Computed values

tetragonal Mn-Fe-Pt-Ni compound MnFe2PtNi2 (space group P4mm) by PBEsol+SOC (remark: doubtful) → total magnetic moment per atom 0.0 μB per atom
C16H4F10N4 (space group P-1), at 2 GPa by r²SCAN+D3(BJ) → a 4.665 Å, b lattice parameter 6.835 Å, c lattice constant 10.30 Å, theoretical density 2.251 g/cm³, average distance from each atom to its closest neighbor 1.279 Å, smallest first-neighbour distance of hydrogen 1.078 Å; vs experimental value: C16H4F10N4 (P-1): a = 4.881, b = 7.116, c = 10.683 Å (single crystal, 100 K, single-crystal X-ray diffraction, on the paper's own axes)
monoclinic Al2Ga2N3P (space group Cm), -2% uniaxial strain along [001] by optB88-vdW → calculated energy gap 0.0 eV
monoclinic C3H6NSb (space group C2/c), at 2 GPa by MACE-MPA-0+D3(BJ) (machine-learned potential) (remark: doubtful: it relaxed to a cell whose proportions differ from the given one's by over 8%; without LO-TO splitting) → ω_max(Γ) 3139 1/cm
cubic Cs2KYBr6 (cesium potassium yttrium bromide) (space group Fm-3m), +1.2% biaxial strain in the (001) plane by HSE → calculated direct band gap 5.409 eV, strain energy 1.174 meV atom⁻¹, mean biaxial stress (tension positive) 0.388 GPa
IrAl8 (space group I4/mmm) by HSE → cell volume per atom 15 A^3/atom
trigonal TiZrSe2Te2 (space group P3m1), at 3 GPa by r²SCAN+D3(BJ) → average DOS within approximately ±0.2 eV of the Fermi level 0.289 states/eV per atom
monoclinic Sc4PSeS2 (space group P2/m) by MS1 → average DOS within approximately ±0.2 eV of the Fermi level 0.418 states/eV per atom
Ba2Ag4Sn3P (space group P-4m2) by SevenNet-0 (machine-learned potential) → cell volume per atom 26 A^3/atom
trigonal Au-Al compound Au2Al3 (space group P-3m1) by r²SCAN+D3(BJ)+SOC → average DOS within approximately ±0.2 eV of the Fermi level 0.259 states/eV per atom
Lu4InGaN2 (space group P-6m2) by LDA (remark: doubtful: it includes the strain energy of another functional's geometry) → formation energy -1.3 eV per atom
cubic Ba2Ru2O7 (barium ruthenium oxide) (space group Fd-3m), on the lattice of Ca2Ru2O7 by r²SCAN-L → average DOS within approximately ±0.4 eV of the Fermi level 0.692 states/eV per atom